Computed values

Measurements on unstrained Ag3AsO4 (P-43n) find a band gap of 1.55 eV (powder, diffuse reflectance). With optPBE-vdW, we obtain for Ag3AsO4 [R3c] (uniaxial [11-20] strain of +1%) a computed bandgap energy of 0.2 eV.
Calculations on MgZn4SSe4 [R3m] (+1.5% (10-10) biaxial strain, out-of-plane dimension fixed) with DFT-r2SCAN yield a computed bandgap energy of 1.9 eV.
Calculations on In7Te10 [R32] (under 4.5 GPa pressure) with evGW0@PBEsol yield a computed bandgap energy of 1.5 eV.
With GW (G₀W₀@PBEsol), we obtain for Sc5GaN6 [C2/m] (+2% isotropic strain within the (001) plane) a computed bandgap energy of 1.5 eV.
Calculations on Ag2InF5 [Cmcm] (+0.5% biaxial strain in the (010) plane) with evGW0@r2SCAN yield a computed bandgap energy of 4.3 eV.
With DFT (LDA), we obtain for MgCdSe2 [I-42d] (lattice parameters set to MgHgSe2 values) a computed bandgap energy of 1.3 eV.
Calculations on Mn2Ru5RhGa4 [Cm] (+3% isotropic strain within the (010) plane) with PBEsol+DMFT (remark: not the ground state) yield a computed bandgap energy of 0.0 eV.
With TPSSh, we obtain for Na4TeO5 [I4] (+0.5% isotropic strain within the (110) plane) a computed bandgap energy of 3.0 eV.
Calculations on CoRu2Ni2 [I4mm] with HSE12 yield a computed bandgap energy of 0.0 eV.
Calculations on Sn3GeSi8 [Cm] (-0.75% uniaxial strain along [001]) with DFT (LDA) yield a computed bandgap energy of 0.0 eV.
Calculations on CsPH [C2/m] with r2SCAN50 yield a computed bandgap energy of 3.6 eV.
Calculations on MgS [P63mc] (started as P63mc) with r2SCAN-L yield a computed bandgap energy of 4.0 eV.
With r2SCAN+D3(BJ), we obtain for WS3 [P-1] a computed bandgap energy of 0.0 eV.
With DFT (LDA), we obtain for USbBi [P4/nmm] (+1.2% isotropic strain within the (001) plane) a computed bandgap energy of 0.0 eV.
With MS0, we obtain for Cs2CdSe2 [Ibam] a computed bandgap energy of 2.6 eV.
With MS2, we obtain for AuGaSe2 [R-3m] (remark: doubtful: the gap is so narrow that the bands may be crossed or inverted) a computed bandgap energy of 0.1 eV.
Calculations on Ti3PtS8 [R-3m] (+4.5% biaxial strain in the (0001) plane, other dimensions held) with GW (G₀W₀@HSE06) yield a computed bandgap energy of 1.5 eV.
Calculations on La2ScInO6 [P21/c] (under 3 GPa pressure) with GW (G₀W₀@r2SCAN) yield a computed bandgap energy of 5.7 eV.
Experiment gives unstrained ZnSe (wurtzite, P63mc) a band gap of 2.8 eV. Calculations on wurtzite ZnSe [P63mc] (uniaxial [11-20] strain of -3%) with GLLB-SC yield a computed bandgap energy of 2.1 eV.
With DFT (LDA), we obtain for PdNiF6 [R-3] (++−− spin pattern) a computed bandgap energy of 0.6 eV.
As measured, unstrained Al4SiC4 (hexagonal, P63mc) has a band gap of 2.4 eV (single crystal, UV-Vis-NIR transmittance). With DFT-HSE06, we obtain for Al4SiC4 [P63mc] (-2% uniaxial strain along [0001]) a computed bandgap energy of 2.0 eV.
Calculations on Ga4AlBP6 [P3m1] with SCAN yield a computed bandgap energy of 1.0 eV.
Calculations on Sc4BiTeSeS [P2/m] with optB88-vdW yield a computed bandgap energy of 0.0 eV.
Calculations on SrCa3Ru2Ga2 [Cm] (+3.38% shear strain between [010] and [100]) with DFT-HSE06 yield a computed bandgap energy of 0.0 eV.